{"compound": "rock-salt YbS", "space_group": "Fm-3m", "method": "SCAN", "C33 [GPa]": 191, "C44 [GPa]": 40.6, "C66 [GPa]": 40.6}
{"compound": "Co3O4", "space_group": "Fd-3m", "experiment": "a = 8.085 Å (powder XRD)", "method": "vdW-DF3-opt2", "cell parameter a [Å]": 8.045}